First-principles data

With r2SCAN0, we obtain for cotunnite-type tin dichloride (Pnma) (on the r2SCAN+rVV10 structure) a calculated direct band gap of 5.11 eV. Experiment gives it a band gap of 3.9 eV. With PBE0, we obtain for Ba3Dy2P4S16 (Pbcn) (remark: 4f levels left out) a calculated direct band gap of 4.19 eV. With r2SCAN-L, we obtain for chalcopyrite copper aluminum selenide a calculated direct band gap of 1.25 eV. Experiment gives it a band gap of 2.67 eV (chalcopyrite, 298 K). With r2SCAN+D4, we obtain for BiVO2(SeO3)2 (P2_1/c) a calculated direct band gap of 2.66 eV. With G0W0@PBE, we obtain for ZB gallium monoarsenide (on the r2SCAN structure) a calculated direct band gap of 1.20 eV. Experimentally, GaAs (F-43m) has a band gap of 1.42 eV (298 K, direct). Calculations on KY(TeO3)2 (Pnma) (on the r2SCAN structure) with G0W0@PBE yield a calculated direct band gap of 5.06 eV. With PBEsol, we obtain for rutile-type nickel difluoride a calculated direct band gap of 1.17 eV. Measurements on NiF2 (P42/mnm) find a band gap of 9.0 eV. With G0W0@r2SCAN, we obtain for Pb7Bi4Se13 (C2/m) (on the r2SCAN+rVV10 structure) a calculated direct band gap of 0.98 eV. When it is measured, the band gap is 0.23 eV (diffuse reflectance). With PBE0, we obtain for perchlorate of potash (KClO4) (Pnma) a calculated direct band gap of 8.73 eV. Experiment gives KClO4 (Pnma) a band gap of 6.0 eV (approximate value). Calculations on ZnSb2O6 (P42/mnm) (on the r2SCAN structure) with G0W0@PBE yield a calculated direct band gap of 2.90 eV. As measured, ZnSb2O6 (P42/mnm) has a band gap of 3.35 eV (powder, UV-vis diffuse reflectance). Calculations on PbCl2-type barium dibromide (on the r2SCAN+rVV10 structure) with TASK yield a calculated direct band gap of 6.16 eV. With PBE+D3, we obtain for titanite-type CaSi2O5 (C2/c) a calculated direct band gap of 5.20 eV.